Calculated properties

Within DFT-r2SCAN, Na<sub>2</sub>MgSn in No. 194 is found to have a calculated smallest valence-to-conduction band separation at the same k-point of 0.49 eV.
Measurements on WSe2 (P63/mmc) find a smallest direct gap of 1.69 eV (0 K, reflectance of the A exciton). 2H-WSe<sub>2</sub> was studied in DFT-HSE06, where its calculated smallest valence-to-conduction band separation at the same k-point equals 1.93 eV.
Rb<sub>2</sub>Mg<sub>2</sub>AsP in No. 187 was studied in DFT-HSE06, where its calculated smallest valence-to-conduction band separation at the same k-point equals 1.41 eV.
Within DFT-HSE06, Li<sub>7</sub>N<sub>2</sub>F in No. 164 is found to have a calculated smallest valence-to-conduction band separation at the same k-point of 3.22 eV.
Ca<sub>5</sub>Sb<sub>2</sub>Te<sub>3</sub>Cl<sub>10</sub> in No. 164 was studied in DFT-HSE06, where its calculated smallest valence-to-conduction band separation at the same k-point equals 1.14 eV.
Within DFT-HSE06, BaCl<sub>2</sub>F<sub>8</sub> in No. 97 is found to have a calculated smallest valence-to-conduction band separation at the same k-point of 5.58 eV.
Within DFT-HSE06, SnF4 in Fdd2 is found to have a calculated smallest valence-to-conduction band separation at the same k-point of 5.46 eV.
Measurements on Ag2Se (P212121) find a band gap of 0.2 eV (polycrystal). Ag<sub>2</sub>Se in No. 148 was studied in DFT-HSE06, where its calculated smallest valence-to-conduction band separation at the same k-point equals 1.14 eV.
Li<sub>2</sub>Se in No. 194 was studied in DFT-HSE06, where its calculated smallest valence-to-conduction band separation at the same k-point equals 3.80 eV.
Mn(NH<sub>3</sub>)<sub>2</sub>Cl<sub>2</sub> in No. 12 was studied in r²SCAN+rVV10, where its calculated smallest valence-to-conduction band separation at the same k-point equals 3.19 eV.
When BiI (C2/m) is measured, the band gap is 0.12 eV (at 316 K, by angle-resolved photoemission, on a single crystal) and the band gap is 0.09 eV (ARPES). beta-BiI in No. 12 was studied in DFT-HSE06, where its calculated smallest valence-to-conduction band separation at the same k-point equals 1.25 eV and its calculated band gap including spin-orbit coupling equals 0.00 eV.
As measured, Tl3AsSe3 (R3m) has a band gap of 1.3 eV. Tl<sub>3</sub>AsSe<sub>3</sub> in No. 160 was studied in DFT-HSE06, where its calculated smallest valence-to-conduction band separation at the same k-point equals 1.27 eV.
Within DFT-HSE06, Cu2ZnTiS4 in No. 121 is found to have a calculated smallest valence-to-conduction band separation at the same k-point of 1.87 eV.
Within DFT-HSE06, Ba<sub>2</sub>AlSbO<sub>6</sub> in No. 225 is found to have a calculated smallest valence-to-conduction band separation at the same k-point of 3.27 eV.
Within DFT-r2SCAN, MgFe<sub>2</sub>O<sub>4</sub> in No. 160 is found to have a calculated smallest valence-to-conduction band separation at the same k-point of 1.55 eV.
KPO3 in Pbcm was studied in DFT-HSE06, where its calculated smallest valence-to-conduction band separation at the same k-point equals 7.33 eV.
In experiments on LaWN3 (R3c), the smallest direct gap is 2.2 eV (powder). Within DFT-HSE06, LaWN<sub>3</sub> in No. 33 is found to have a calculated smallest valence-to-conduction band separation at the same k-point of 1.37 eV.
Within DFT-HSE06, Li<sub>7</sub>Lu<sub>3</sub>Cu<sub>2</sub>As<sub>6</sub> in No. 164 is found to have a calculated smallest valence-to-conduction band separation at the same k-point of 1.62 eV.
CoCrO4 in Cmcm was studied in r²SCAN+rVV10, where its calculated smallest valence-to-conduction band separation at the same k-point equals 0.84 eV.
BaPbI<sub>2</sub>Cl<sub>2</sub> in No. 115 was studied in HSE06+D3, where its calculated smallest valence-to-conduction band separation at the same k-point equals 3.60 eV, its crystal density equals 5.05 g/cm3 and its signed distance to the hull of all other phases (positive above) equals 146 meV/atom.
Measurements on ZnTa2O6 (Pbcn) find a band gap of 4.36 eV. Within DFT-HSE06, ZnTa<sub>2</sub>O<sub>6</sub> in No. 14 is found to have a calculated smallest valence-to-conduction band separation at the same k-point of 4.65 eV.
tetragonal CuCr<sub>2</sub>O<sub>4</sub> in No. 141 was studied in DFT-r2SCAN, where its calculated smallest valence-to-conduction band separation at the same k-point equals 0.41 eV.
K<sub>3</sub>Au<sub>3</sub>SbAs in No. 160 was studied in r²SCAN+rVV10, where its calculated smallest valence-to-conduction band separation at the same k-point equals 1.12 eV.
Within DFT-HSE06, Cs<sub>2</sub>LaIO<sub>6</sub> in No. 225 is found to have a calculated smallest valence-to-conduction band separation at the same k-point of 4.03 eV.